First-principles data

Task: estimate the r²SCAN0 result for rocksalt CTa.
Answer: lattice constant a 4.443 Å
In experiments on it, a = 4.45 Å.

Q: What does r2SCAN give for cubic Fe₅O₁₂Y₃ (Ia3̄d)?
A: The lattice constant a is 12.353 Å.
When it is measured, a = 12.38 Å (garnet, 298 K).

Q: What does r²SCANh give for YbVO4 (I41/amd)?
A: The lattice constant a is 7.025 Å and the lattice constant c is 6.220 Å.
In experiments on it, a = 7.02, c = 6.23 Å (ZrSiO4 type).

Task: estimate the PBE result for m-Li₂O₃Zr.
Answer: lattice constant a 5.457 Å, lattice constant b 9.073 Å, lattice constant c 5.456 Å and cell angle β 112.79 degrees
When it is measured, a = 5.422, b = 9.022, c = 5.419 Å (neutron powder diffraction, on the paper's own axes).

Task: estimate the BLYP result for cochromite (CoCr₂O₄).
Answer: lattice constant a 8.449 Å
In the lab, it shows a = 8.335 Å (spinel).

Task: estimate the PBE0 result for YCu2 (Imma).
Answer: lattice constant a 4.310 Å, lattice constant b 6.869 Å and lattice constant c 7.379 Å
In experiments on it, a = 4.308, b = 6.891, c = 7.303 Å (diffraction, on the paper's own axes).

Q: What does revTPSS give for tetragonal C₂Ce?
A: The lattice constant a is 3.735 Å and the lattice constant c is 6.319 Å.
When it is measured, a = 3.878, c = 6.488 Å.

Q: What does revTPSS give for tetragonal SiU₃?
A: The lattice constant a is 5.890 Å and the lattice constant c is 8.473 Å.
When SiU3 (I4/mcm) is measured, a = 6.03, c = 8.7 Å (SiU3 type).